First-principles data

SnAuCe in #186, +2% uniaxial strain along [0001] / DFT (PBEsol) / atomic volume: 24 Å^3/atom; vs experiment: unstrained SnAuCe (P63mc): volume 24.89 Å³/atom (diffraction)
CrKS₂ in #166, -2.4% biaxial strain in the (0001) plane / r2SCAN meta-GGA / atomic volume: 20 Å^3/atom; vs experiment: unstrained CrKS2 (R-3m): volume 19.99 Å³/atom (diffraction)
TaTiSi in P3212 / DFT (PBE) / atomic volume: 16 Å^3/atom
Pb₂Ge₂Se₃Te₃ in #8, -3% biaxial strain in the (001) plane / DFT-LDA / atomic volume: 26 Å^3/atom
BeMn2S2Se in P3m1 / r2SCAN meta-GGA (remark: not the ground state) / atomic volume: 21 Å^3/atom
SnZn₂GeO₆ in #146, -1.5% biaxial strain in the (0001) plane / rigid-ion Morse (force field) / atomic volume: 10 Å^3/atom
RuIr₂CoSi₄ in #6, at 12 GPa / PET-OMat-S (machine-learned potential) / atomic volume: 13 Å^3/atom
Th₂Sb₂SeS in #11, at 3 GPa / DFT (PBEsol) / atomic volume: 24 Å^3/atom
Ba2Ni5Ge4 in C2/m, +1.6% biaxial strain in the (010) plane / PET-OMat-S (machine-learned potential) / atomic volume: 20 Å^3/atom
NbNa₃O₈ in #121 / DFT (PBE) / atomic volume: 13 Å^3/atom
fcc Ti / CHGNet 0.3.0 (machine-learned potential) / atomic volume: 17 Å^3/atom; vs experiment: Ti (P63/mmc): volume 17.66 Å³/atom (diffraction)
MoSO₄ in #65 / PET-OMat-S (machine-learned potential) (remark: doubtful: it relaxed to a cell whose proportions differ from the given one's by over 8%) / atomic volume: 11 Å^3/atom
AlP in #187 / LAK / atomic volume: 17 Å^3/atom
PbHgAuP₂ in #8 / PET-MAD-S 1.6 (machine-learned potential) / atomic volume: 23 Å^3/atom
Ni₂W₃ in #123 / SevenNet-0 (machine-learned potential) / atomic volume: 14 Å^3/atom
TaLaPb₂O₆ in #25 / rVV10 / atomic volume: 18 Å^3/atom